Computed values

Calculations on Al5Sn3 [P4/mmm, no. 123] with DFT-PBEsol yield a volume of 20 Å³/atom. With DFT-r2SCAN, we obtain for ZrCu2Si [P63/mmc] a volume of 15 Å³/atom. With rVV10, we obtain for C2H10BN [P21/c, no. 14] (P = 3 GPa) a volume of 7 Å³/atom. Calculations on ZrSeS [P-4m2] (-0.5% uniaxial strain along [100]) with GFN1-xTB (tight binding) yield a volume of 25 Å³/atom. With PET-OMat-S (machine-learned potential), we obtain for KNaCu2S2 [Cm, no. 8] a volume of 20 Å³/atom. Calculations on MgCd3Te4 [Fmm2] with DFT-HSE06 yield a volume of 35 Å³/atom. In the lab, unstrained CaH2 (Pnma) shows a volume of 11.98 Å³/atom (diffraction). Calculations on CaH2 [Fm-3m, no. 225] (+1% biaxial strain parallel to (001)) with r2SCAN0 yield a volume of 13 Å³/atom. In the lab, C14H12Ag2F6N4O4 (P-1) shows a volume of 10.90 Å³/atom (293 K, diffraction). Calculations on C14H12Ag2F6N4O4 [P-1, no. 2] with r2SCAN+D3(BJ) yield a volume of 10 Å³/atom. Calculations on MnNbO3 [R-3c] with DFT-r2SCAN yield a volume of 12 Å³/atom. With MACE-MPA-0 (machine-learned potential), we obtain for LuNi4Ga2Al [R-3m] (+1% biaxial strain in the (10-10) plane) a volume of 14 Å³/atom. With DFT-r2SCAN, we obtain for Pt3CuSi6 [R-3m, no. 166] a volume of 16 Å³/atom. Measurements on unstrained Pt7Cu (Fm-3m) find a volume of 14.77 Å³/atom (diffraction). Calculations on Pt7Cu [Fm-3m] (+3% biaxial strain in the (001) plane) with GFN1-xTB (tight binding) yield a volume of 17 Å³/atom. With DFT-PBEsol, we obtain for Fe7Al2 [P-3m1, no. 164] (P = 2.5 GPa) a volume of 11 Å³/atom. With DFT-r2SCAN, we obtain for Ti2Co4CuRh [P4/mmm, no. 123] (P = 5 GPa) (remark: doubtful) a volume of 12 Å³/atom. In the lab, TiNi3 (P63/mmc) shows a volume of 11.67 Å³/atom (diffraction). Calculations on TiNi3 [P21/m, no. 11] with DFT-PBEsol yield a volume of 11 Å³/atom. With DFT-r2SCAN, we obtain for Rb4In4As3P [P1, no. 1] a volume of 33 Å³/atom.